Simulation summary

compound & space group & system & functional & remark & result & expt. \\
\hline
Pb$_{2}$Cd$_{3}$SeTe$_{4}$ & Cm & - & AM05 & doubtful & harmonic mean of the directional hole effective masses 1.067 mₑ & - \\
MgNa$_{2}$SnTe$_{4}$ & I$\bar{4}$ & - & LDA & - & conduction-band effective mass 0.59 mₑ & - \\
CaZrPb$_{2}$O$_{6}$ & F$\bar{4}$3m & - & SCAN & - & E$_{form}$ -2.22 eV atom⁻¹ & - \\
theta-Al$_{2}$O$_{3}$ & C2/m & sheared by +3.38% between the [100] and [010] axes & r²SCAN & doubtful: the differences between the cells may be largely numerical noise or rounding & conduction-band effective mass 0.39 mₑ & - \\
CaNiO$_{3}$ & Pm$\bar{3}$m & - & MN15-L & - & near-E$_{F}$ spin polarization -75.11 % & - \\
Au3Cu & Pm-3m & +2% biaxial strain in the (111) plane & PET-MAD-S 1.6 (machine-learned potential) & - & mean atomic volume 16.5 Å³/atom & unstrained Au3Cu (Pm-3m): volume 17.07 Å³/atom (diffraction) \\
Ti$_{4}$Mo$_{3}$ & Cm & -2% biaxial strain parallel to (010) & EAM (force field) & - & strain energy 8.767 meV per atom; average in-plane stress (tensile positive) -4.219 GPa & - \\
BaVCoP2 & I-4m2 & at 3 GPa & PBEsol+DMFT & - & largest local d moment surviving at long times in the paramagnet 0.612 Bohr magnetons; maximum short-time (τ = 0) d-shell moment 1.953 Bohr magnetons; mass enhancement m*/m 1.571 & - \\
gamma-TiAl & - & sheared by +4.5% between the [110] and [001] axes & LDA & - & D(E) averaged from about 0.2 eV below to about 0.2 eV above E$_{F}$ 0.922 states/eV per atom; ⟨v$_{F}$⟩ 3.639 10⁵ m/s; strain energy 12.15 meV per atom; shearing stress (τ) 5.628 GPa & - \\
Si2H4O2SSe & Pc & - & DSH & - & calculated smallest direct gap 5.748 eV & - \\
PbBeSSe & Cm & - & PBEsol & - & mean distance between the Be site and its first-shell neighbors 2.442 Å & - \\
MnBi$_{2}$O$_{6}$ & P$\bar{3}$1m & - & r²SCAN & doubtful: the cell's symmetry or starting geometry may have kept it from a lower structure & total magnetic moment per atom 0.32 μB/atom & - \\
rock-salt RbF & Fm-3m & +1% uniaxial strain along [110] & PBEsol & without LO-TO splitting & highest Γ-point phonon frequency 149 cm-1 & unstrained RbF (Fm-3m): highest zone-centre phonon 156 cm⁻¹ (far-infrared reflection) \\
CoCu$_{3}$ & Cmmm & - & PBEsol & - & D(E) averaged from about 0.2 eV below to about 0.2 eV above E$_{F}$ 0.711 states/eV per atom; ⟨v$_{F}$⟩ 3.344 10⁵ m/s; near-E$_{F}$ spin polarization -48.20 %; isotropic shear modulus μ (Hill approximation) 71.57 GPa; Hill-averaged Young's modulus 189.6 GPa; highest spin moment of any atom 1.322 Bohr magnetons & - \\
SrCoF6 & R-3m & - & PBEsol & - & D(E) averaged from about 0.2 eV below to about 0.2 eV above E$_{F}$ 0.773 states/eV per atom; near-E$_{F}$ spin polarization -99.97 %; highest spin moment of any atom 0.734 Bohr magnetons & - \\
Na$_{2}$SeS & P6$_{3}$mc & -0.8% biaxial strain parallel to (10$\bar{1}$0) & PBEsol & - & strain energy 0.588 meV per atom; average in-plane stress (tensile positive) -0.374 GPa & - \\
VCrMnGe & F$\bar{4}$3m & -3.6% [110] uniaxial strain, lateral dimensions fixed & r²SCAN & doubtful & total magnetic moment per atom 0.50 μB/atom & - \\
FePdSe$_{4}$ & P2$_{1}$/c & - & PET-OMat-S (machine-learned potential) & - & B$_{0}$ 96 GPa & - \\
Ca$_{3}$SiO$_{5}$ & I4/mcm & - & rev-vdW-DF2 & doubtful: it includes the strain energy of another functional's geometry & E$_{form}$ -3.21 eV atom⁻¹ & Ca3SiO5 (phase not stated): formation enthalpy -2929.2 kJ/mol, or -3.3732 eV/atom (single crystal, 298 K) \\
Ta4ReWTiMn & Pmm2 & - & HSE06 & - & E$_{form}$ -0.05 eV atom⁻¹ & - \\
C$_{6}$H$_{14}$N$_{4}$O$_{4}$S$_{2}$ & P$\bar{1}$ & - & vdW-DF3-opt2 & - & calculated band gap 2.31 eV & - \\
Fe$_{3}$Sn & P6$_{3}$/mmc & -0.5% biaxial strain parallel to (10$\bar{1}$0) & PBEsol & - & D(E) averaged from about 0.2 eV below to about 0.2 eV above E$_{F}$ 0.667 states/eV per atom; near-E$_{F}$ spin polarization -8.00 %; highest spin moment of any atom 2.235 Bohr magnetons; strain energy 0.584 meV per atom; average in-plane stress (tensile positive) -1.359 GPa & unstrained Fe3Sn (D0_19, P63/mmc): ordered moment 2.27 μB (for Fe, 77 K) \\
Zr$_{4}$V$_{4}$SiGe$_{3}$ & Pm & - & PBEsol & without LO-TO splitting & highest Γ-point phonon frequency 385 cm-1 & - \\
LuCuP$_{2}$ & P4/nmm & - & HSE06 & - & lowest zone-center optical phonon frequency (negative if imaginary) -240.8 cm-1 & - \\
hcp Fe & P6$_{3}$/mmc & [1$\bar{1}$00] axis strained uniaxially by +2% & r²SCAN & - & mean atomic volume 10.0 Å³/atom & unstrained Fe (Im-3m): volume 11.64 Å³/atom (10 K, diffraction) \\
Sr$_{4}$ZnO$_{5}$ & I4/m & - & MACE-MPA-0 (machine-learned potential) & - & mean atomic volume 16.1 Å³/atom & - \\
Bi3SbS2Te4 & R3m & - & r²SCAN & doubtful: it includes the strain energy of another functional's geometry & E$_{form}$ -0.26 eV atom⁻¹ & - \\
chalcopyrite CuInTe$_{2}$ & - & [001] axis strained uniaxially by -2.25% & HSE06 & - & calculated band gap 1.02 eV & unstrained CuInTe2 (chalcopyrite, I-42d): band gap 0.96 eV (300 K) \\
Ga4SnSb2Se & I-42m & - & r²SCAN & doubtful: the gap is so narrow that the bands may be inverted & conduction-band effective mass 0.02 mₑ & - \\
FePt3Ni2 & P1 & Cm order & SevenNet-l3i5 (machine-learned potential) & - & energy relative to the C2/m ordering -26.50 meV per atom & - \\
Hf$_{2}$Co$_{2}$Pt & P4/mbm & - & PBEsol & - & E$_{form}$ -0.61 eV atom⁻¹ & - \\
BaCaRuInO6 & F-43m & on the lattice of BaCaRuAlO6 & PBEsol & - & highest spin moment of any atom 1.538 Bohr magnetons & - \\